{"formula": "wurtzite boron monophosphide", "sg": "P6₃mc, #186", "xc": "PBE+D3", "volume [Å^3/atom]": 11.6, "experiment": "BP (F-43m): volume = 11.68 Å³/atom (diffraction)"}
{"formula": "Nb2C", "sg": "P-3m1", "case": "at 3 GPa", "xc": "PBE+rVV10L", "volume [Å^3/atom]": 13.9}
{"formula": "rhombohedral yttrium oxide fluoride", "xc": "DFT (PBE)", "volume [Å^3/atom]": 13.2, "experiment": "volume = 13.10 Å³/atom (diffraction)"}
{"formula": "N2 Sr2 Zn1", "sg": "I4/mmm, #139", "xc": "DFT (PBEsol)", "volume [Å^3/atom]": 18.6, "experiment": "volume = 19.24 Å³/atom (diffraction)"}
{"formula": "Al1 B1 P2", "sg": "P-4m2, #115", "xc": "DFT-LDA", "volume [Å^3/atom]": 15.4}
{"formula": "Cu3Au-type TiZn₃", "xc": "PW91", "volume [Å^3/atom]": 14.9, "experiment": "volume = 15.20 Å³/atom (diffraction)"}
{"formula": "caesium auride", "sg": "Pm-3m, #221", "case": "(001) in-plane biaxial strain of +1%", "xc": "rSCAN", "volume [Å^3/atom]": 39.8, "experiment": "unstrained CsAu (Pm-3m): volume = 38.71 Å³/atom (diffraction)"}
{"formula": "rock-salt NbC", "sg": "Fm-3m", "case": "+1.2% uniaxial strain along [110]", "xc": "r2SCAN meta-GGA", "volume [Å^3/atom]": 11.3, "experiment": "unstrained NbC (Fm-3m): volume = 11.16 Å³/atom (diffraction)"}
{"formula": "ordered In₀.₅Ga₀.₅N", "sg": "R-3m, #166", "case": "(0001) in-plane biaxial strain of -3%", "xc": "PBE+D3", "volume [Å^3/atom]": 10.7}
{"formula": "Ag1 Al1 Cu1 Ta1", "sg": "P4mm, #99", "xc": "SevenNet-0 (machine-learned potential)", "remark": "doubtful: it relaxed to a cell whose proportions differ from the given one's by over 8%", "volume [Å^3/atom]": 14.9}
{"formula": "magnesite (magnesium carbonate)", "sg": "R-3c, #167", "xc": "PBE+D3", "volume [Å^3/atom]": 9.5, "experiment": "volume = 9.32 Å³/atom (diffraction)"}
{"formula": "L10 AuCu", "sg": "P4/mmm", "xc": "DFT (PBEsol)", "volume [Å^3/atom]": 14.2, "experiment": "volume = 14.39 Å³/atom (diffraction)"}
{"formula": "Ga", "sg": "Cmce", "xc": "DFT (PBEsol)", "volume [Å^3/atom]": 19.1, "experiment": "volume = 19.47 Å³/atom (diffraction)"}
{"formula": "Ga1 N2 Y1", "sg": "P-4m2, #115", "xc": "PET-OMAD-S (machine-learned potential)", "volume [Å^3/atom]": 14.4}
{"formula": "HgZn2SSe2", "sg": "I-4m2", "xc": "PBE+D4", "volume [Å^3/atom]": 23.8}
{"formula": "Rb2BrCl", "sg": "P4/mmm", "xc": "revPBE+D3(BJ)", "volume [Å^3/atom]": 40.2}